First-principles data

## RuIrCo<sub>2</sub> [P4/mmm, tetragonal]
PET-OMat-S (machine-learned potential) results
bulk modulus: 224 GPa

## Ge<sub>2</sub>As<sub>2</sub>Te<sub>5</sub> [P-3m1, trigonal], under biaxial strain of +2.4% in the (0001) plane, other dimensions fixed
HSEsol results
theoretical band gap: 0.52 eV

## SnWSe<sub>4</sub> [P2/m, monoclinic]
rev-vdW-DF2 results
formation energy: -0.28 eV per atom

## Ca<sub>2</sub>RuNbO<sub>6</sub> [I4/m, tetragonal], keeping the Sr<sub>2</sub>RuNbO<sub>6</sub> lattice
r2SCAN results
density of states within about 0.2 eV of the Fermi level: 0.383 states/eV per atom
spin polarisation near the Fermi level: -99.97 %
largest spin moment on one atom: 0.831 μB

## BaFe<sub>2</sub>S<sub>4</sub> [P6<sub>3</sub>22, hexagonal], uniaxially strained by +2% along [11-20]
PBEsol results
volume: 24.8 Å³ per atom

## HfPdSe4 [P2/m], on the lattice of HfPdTe4
rev-vdW-DF2 results
mean distance to the nearest neighbour: 2.635 Å
mean distance from the Se site to its 3 nearest neighbours: 2.677 Å

## ordered Zr<sub>0.5</sub>Hf<sub>0.5</sub>O<sub>2</sub> [Cmmm, orthorhombic]
PBE0 results
theoretical band gap: 5.98 eV

## hexagonal trisodium antimonide
PBEsol results
theoretical smallest direct gap: 0.423 eV
experiment: band gap 1.1 eV (hexagonal, n-type photocathode)

## InAlV<sub>2</sub>O<sub>8</sub> [P-3m1, trigonal]
r2SCAN results
largest spin moment on one atom: 0.000 μB

## C1b AuMnSn
PBEsol results
density of states within about 0.2 eV of the Fermi level: 0.294 states/eV per atom
mean Fermi velocity: 8.226 10⁵ m/s
spin polarisation near the Fermi level: 31.95 %
largest spin moment on one atom: 4.022 μB
experiment: ordered moment 3.8 μB (for Mn)

## TiTa<sub>2</sub>Nb<sub>3</sub>N<sub>6</sub> [P3m1, trigonal], -0.8% (0001) biaxial strain
PET-MAD-S 1.6 (machine-learned potential) results
energy relative to the unstrained cell: 2.759 meV/atom
mean in-plane stress, positive in tension: -5.290 GPa

## CuAu-ordered copper indium selenide
PET-MAD-S 1.6 (machine-learned potential) results
volume: 24.6 Å³ per atom
experiment: CuInSe2 (I-42d): volume 24.26 Å³/atom (diffraction)